Formula & Symmetry & Case & Theory & Remark & Computed smallest direct gap [eV] & measured \\
\hline
rock-salt ClLi & Fm$\bar{3}$m & - & r²SCAN+D3(BJ) & - & 7.690 & band gap = 9.5 eV (rock-salt, approximate) \\
Hf$_{3}$N$_{2}$O$_{3}$ & Cmcm & -1.5% uniaxial strain along [100] & r2SCAN & - & 3.915 & - \\
As$_{2}$CPbSe$_{5}$ & P3m1 & - & LDA & doubtful: the gap is so narrow that the bands may be crossed or inverted & 0.131 & - \\
O$_{4}$SiZr & F$\bar{4}$3m & - & GW (G₀W₀@PBEsol) & - & 7.174 & - \\
MoSSe$_{3}$W & P3m1 & +0.8% uniaxial strain along [11-20] & PBE+D3(BJ) & - & 1.242 & - \\
GeSi & Pmm2 & - & GW (G₀W₀@PBE) & - & 1.027 & - \\
InO$_{3}$Sc & R3c & -1.5% biaxial strain in the (10-10) plane & PBEsol & - & 2.882 & - \\
InAlN2 & P3m1 & on the lattice of GaAlN2 & r²SCAN+rVV10 & - & 1.221 & Al0.5In0.5N (alloy, wurtzite, P63mc): optical gap = 2.56 eV (film, sputtered on sapphire, degenerate n-type 10^20-10^21 cm-3, Burstein-Moss shifted) \\
As$_{6}$Ca$_{5}$Ga$_{2}$ & Pbam & at 1 GPa & HSE06@PBE & - & 0.741 & - \\
AlIn$_{3}$P$_{4}$ & Cm & -1.6% uniaxial strain along [001] & r2SCAN & - & 1.587 & AlIn3P4 (alloy, P63mc): band gap = 2.05 eV (nanostructure, 300 K, cathodoluminescence) \\
C$_{6}$Si$_{5}$Zr & P3m1 & on the lattice of TiSi5C6 & GFN1-xTB (tight binding) & - & 1.006 & - \\
Ga$_{4}$InN$_{5}$ & Imm2 & - & HSE06@PBE & - & 1.944 & In0.20Ga0.80N (alloy, P63mc): band gap = 2.4 eV (film, 298 K, n-type, corrected for Fermi energy using interpolated electron mass, resonant Raman scattering) \\
t-HfO$_{2}$ & - & -1% biaxial strain in the (110) plane & PBEsol & - & 4.617 & unstrained HfO2 (phase not stated): smallest direct gap = 5.9 eV \\
PbAl2ZrO6 & I-42m & at 10 GPa & r2SCAN & - & 3.047 & - \\
GeN$_{4}$Si$_{2}$ & P2$_{1}$/m & -1% uniaxial strain along [010] & HSE06@PBE & - & 5.407 & - \\
GaInN$_{2}$ & P$\bar{4}$m2 & +0.5% biaxial strain in the (001) plane & GW (G₀W₀@PBE) & - & 0.895 & In0.5Ga0.5N (alloy, wurtzite, P63mc): band gap = 1.75 eV (film, 295 K, optical absorption) \\
zinc-blende CdTe & F-43m & +1% uniaxial strain along [111], other dimensions held & PBE+D3(BJ) & - & 0.643 & unstrained CdTe (sphalerite, F-43m): band gap = 1.5 eV (at Γ) \\
Na4SSe & P4/mmm & -2% biaxial strain in the (001) plane & GW (G₀W₀@PBE) & - & 3.971 & - \\
Zn2Cd2SSeTe2 & Pmm2 & - & PBEsol & - & 0.410 & - \\
Hf$_{2}$N$_{2}$O & C2/c & -1% biaxial strain in the (001) plane & HSE06 & - & 3.283 & - \\
rock-salt CsF & Fm$\bar{3}$m & - & GW (G₀W₀@LDA) & - & 8.823 & - \\
Al$_{4}$BN$_{6}$Y & P3m1 & - & GLLB-SC & - & 4.272 & - \\
AlLuO$_{8}$Ta$_{2}$ & P2 & - & PBEsol & - & 3.863 & - \\
BaSrTi2O6 & Fm-3m & - & HSE03 & - & 2.902 & BaSrTi2O6 (alloy, Pm-3m): smallest direct gap = 3.96 eV (film, optical transmittance) \\